C5H10N10O2 (space group P-1) | DD-RSH-CAM | theoretical E_g 7.28 eV
layered perovskite Sr2Nb2O7 (space group Cmc2_1) | r2SCAN | theoretical E_g 3.16 eV; vs measured: band gap 3.9 eV (layered perovskite)
TiSiGe (space group Fdd2), +2% strain applied along the [100] axis | LDA | theoretical E_g 0.00 eV
SrCu2O3 (space group Pmmn), -3% uniaxial strain along [001], other dimensions held | PBEsol | theoretical E_g 0.00 eV
AuSi4 (space group Ccce) | HSE03 | theoretical E_g 0.00 eV
Ti6Ge2Pt (space group P-62m), on the lattice of Ti6Ge2Si | WC | theoretical E_g 0.00 eV
GeBiSbTe4 (space group Cm), -1.2% biaxial strain in the (100) plane | r2SCAN+rVV10 | theoretical E_g 0.37 eV; vs measured: unstrained GeBiSbTe4 (trigonal, R-3m): band gap 0.2 eV
As2S3 (space group P-1), uniaxial ε_[010] = +1.5%, ε_⊥ = 0 | sX-LDA | theoretical E_g 2.39 eV; vs measured: unstrained As2S3 (phase not stated): band gap 2.5 eV (single crystal, indirect, optical absorption)
CuAgCdSiSe2Te2 (space group P1) | PBEsol | theoretical E_g 0.26 eV
Mg4FeSTe4 (space group I-4) | AM05 | theoretical E_g 0.00 eV
Ni3Se4 (space group C2/m), on the lattice of Pd3Se4 | PBEsol+DMFT | theoretical E_g 0.00 eV; vs measured: unstrained Ni3Se4 (C2/m): band gap 0 eV (metallic, no gap)
MgTa2S4 (space group Imm2), at p = 8 GPa | HSE06 | theoretical E_g 0.57 eV
CdHgS2 (space group Pna2_1), -1.5% equibiaxial strain in (001) | r2SCAN+SOC | theoretical E_g 0.68 eV
Pd4AuCuSn2 (space group Pmmm), -1.5% equibiaxial strain in (001) | PBEsol | theoretical E_g 0.00 eV
Cu2GeS2Te (space group Imm2) | GW (G0W0@HSE06) | theoretical E_g 0.94 eV
Fe3Co2Ni7 (space group C2), +1% equibiaxial strain in (001) | HSE06 | theoretical E_g 0.00 eV
SrHgIn3 (space group I4mm), with the lattice vectors of SrCuIn3 | HSEsol | theoretical E_g 0.00 eV
BaFeSeO6 (space group C2), AFM ↑↑↓↓ | GW (G0W0@r2SCAN) | theoretical E_g 2.21 eV
Hg2Ga2S3Te (space group Pm) | HSE06 | theoretical E_g 0.00 eV
Ba5BiSbO2 (space group Cm) | LAK | theoretical E_g 1.22 eV
Lu2WMo (space group P4mm), -3% biaxial strain in the (100) plane | LAK | theoretical E_g 0.00 eV
Co3Al2B2 (space group Cmmm) | PBEsol | theoretical E_g 0.00 eV
Cd2NiC10N4O8H14Cl4 (space group P-1) | BEEF-vdW | theoretical E_g 1.72 eV
UNi5 (space group F-43m), +1.5% biaxial strain in the (111) plane | PBEsol | theoretical E_g 0.00 eV
CSe2 (space group Pnma) | GW (G0W0@HSE06) | theoretical E_g 4.10 eV
HfRuFeGe (space group F-43m) | rev-vdW-DF2 | theoretical E_g 0.00 eV
HfAgSi2 (space group P4/nmm) | HISS | theoretical E_g 0.00 eV
K2SnSeTe (space group P2_1/m) | MS2 | theoretical E_g 0.92 eV
Cs2KSnOF5 (space group I4mm) | LDA | theoretical E_g 2.81 eV
WN (space group P63/mmc) | MS2 | theoretical E_g 0.00 eV
AuCuAs2O2Se2 (space group P-4m2) | HSE06 | theoretical E_g 0.00 eV
Cu2MoCl6 (space group R-3) | PBEsol+DMFT | theoretical E_g 0.00 eV